{"formula": "CuCl2 (cupric chloride)", "sg": "P4/mmm, #123", "xc": "DFT-LDA", "volume [Å³/atom]": 23, "experiment": "CuCl2 (C2/m): volume = 21.92 Å³/atom (diffraction)"}
{"formula": "Ta2O5 (tantalum(V) oxide)", "sg": "Pmmn, #59", "case": "-1.5% biaxial strain in the (001) plane", "xc": "GGA-PBE", "volume [Å³/atom]": 14, "experiment": "unstrained Ta2O5 (Pmmm): volume = 12.73 Å³/atom (diffraction)"}
{"formula": "Ag2Ga2SeS3", "sg": "Cm, #8", "case": "P1 order with 67% unlike pairs", "xc": "GGA-PBEsol", "volume [Å³/atom]": 22}
{"formula": "Mg4HfTiS8", "sg": "P2221", "xc": "r²SCAN", "volume [Å³/atom]": 21}
{"formula": "K2AgGaH6", "sg": "Fm-3m, #225", "case": "at 9 GPa", "xc": "MACE-MPA-0 (machine-learned potential)", "volume [Å³/atom]": 11}
{"formula": "TaTiW2", "sg": "Pmmm", "xc": "GGA-PBEsol", "volume [Å³/atom]": 16}
{"formula": "SnTiN2", "sg": "R-3m, #166", "xc": "GGA-PBEsol", "volume [Å³/atom]": 12}
{"formula": "BiSbSe2Te", "sg": "R3m, #160", "xc": "r2SCAN+D3(BJ)", "volume [Å³/atom]": 30}
{"formula": "W2Si3Ge", "sg": "Amm2, #38", "case": "+1.6% biaxial strain in the (001) plane", "xc": "r²SCAN", "volume [Å³/atom]": 14}
{"formula": "SnSiO4", "sg": "P2, #3", "case": "+2% biaxial strain in the (001) plane", "xc": "GGA-PBEsol", "volume [Å³/atom]": 15}
{"formula": "TiSSe", "sg": "P3m1, #156", "xc": "PBE+D3(BJ)", "volume [Å³/atom]": 19}
{"formula": "AlSc3O6", "sg": "R3, #146", "case": "+3% uniaxial strain along [0001]", "xc": "GGA-PBE", "volume [Å³/atom]": 11}